Computed values

r²SCAN+D3(BJ) predicts that a 2D sheet of InSb3S6 [No. 11] (1 layer) has an ionization potential (IP) of 5.87 eV.
PBEsol predicts that a MgAg2In(110) slab [No. 225] (4.7 Å film) has a work function of 4.17 eV.
HSE06 predicts that a Ru3Al2B2(100) slab [No. 65] (6.0 Å film) has a work function of 4.07 eV.
BEEF-vdW gives TaMnNi6 [No. 123] a formation energy of -0.25 eV/atom.
HSE06 predicts that a MgLa2MnO6(11-20) slab [No. 148] (11.0 Å film) has an E_surf of 1.19 J/m2.
r2SCAN gives a Co_Ni center (next to 3 Cu and 9 Ni) in NiCu [No. 166] (25% Co) a mean density of states in a window of roughly ±0.4 eV centred on EF of 0.750 states/eV per atom, a spin polarisation near the Fermi level of -51.90 %, a net μ_spin per cell of 3.277 μB and a maximum atom-resolved spin moment of 1.978 μB.
LDA gives the (100) surface of Ti3Zn2Ga [Cmmm] (4.0 Å film) a work function of 3.98 eV.
PBEsol predicts that a Fe2IrRh6(001) slab [No. 12] (12.9 Å film) has a mean density of states in a window of roughly ±0.2 eV centred on EF of 1.373 states/eV per atom, a spin polarisation near the Fermi level of 9.18 % and a maximum atom-resolved spin moment of 2.955 μB.
HSE06 predicts that a Sr_Pb center in PbBrI [No. 62] (1 in 8) has a calculated largest gap near EF of 3.577 eV and a calculated E_gap (HOMO-LUMO) of 3.577 eV.
PBEsol predicts that an ordered Sr0.5Ca0.5Ga(010) slab [No. 38] (8.5 Å film) has a work function of 2.80 eV.
BEEF-vdW predicts that a Na_Ti center in cubic Laves phase TiCo2 (1 in 8) has a mean density of states in a window of roughly ±0.4 eV centred on EF of 1.457 states/eV per atom.
LDA predicts that a sheet of GeSe [R-3m] (4 layers) has a conduction band minimum below the vacuum level of 4.21 eV. Measurements on GeSe (Pnma) find an electron affinity of 4.27 eV (ionisation energy less the band gap).